Computed values

crystal & symmetry & functional & RPA equilibrium volume [Å³ per atom] & experimental value \\
\hline
hexagonal CsAgTe & P6$_{3}$/mmc, hexagonal & the RPA on the volume (on PBEsol's orbitals) & 36.59 & - \\
monoclinic LiZnGaSe$_{3}$ & Cm, monoclinic & the RPA on the volume (on PBEsol's orbitals) & 22.80 & - \\
3C-silicon carbide & F$\bar{4}$3m, cubic & the RPA on the volume (on PBEsol's orbitals) & 10.44 & volume 10.35 Å³/atom (diffraction) \\
orthorhombic RbNa$_{2}$BO$_{3}$ & Pmmn, orthorhombic & the RPA on the volume (on PBEsol's orbitals) & 13.70 & volume 13.81 Å³/atom (diffraction) \\
monoclinic Sr$_{2}$SiS$_{4}$ & P2$_{1}$/m, monoclinic & the RPA on the volume (on PBEsol's orbitals) & 24.14 & - \\
orthorhombic PtSiS & Pca2$_{1}$, orthorhombic & the RPA on the volume (on PBEsol's orbitals) & 16.23 & - \\
NaBeAs & P4/nmm & the RPA on the volume (on PBEsol's orbitals) & 17.29 & NaBeAs (P63/mmc): volume 18.85 Å³/atom (diffraction) \\
tetragonal ordered Rb$_{0.5}$Na$_{1.5}$O & P4/nmm, tetragonal & the RPA on the volume (on PBEsol's orbitals) & 15.99 & - \\
ZnGeN2 & P-4m2 & the RPA on the volume (on PBEsol's orbitals) & 11.40 & ZnGeN2 (Pna21): volume 11.40 Å³/atom (diffraction) \\
half-Heusler TiCoSb & F-43m & the RPA on the volume (on PBEsol's orbitals) & 16.88 & - \\
cubic CeMgF$_{6}$ & Fm$\bar{3}$m, cubic & the RPA on the volume (on PBEsol's orbitals) & 17.80 & - \\
trigonal Li$_{2}$AlO$_{2}$F & P$\bar{3}$m1, trigonal & the RPA on the volume (on PBEsol's orbitals) & 8.08 & - \\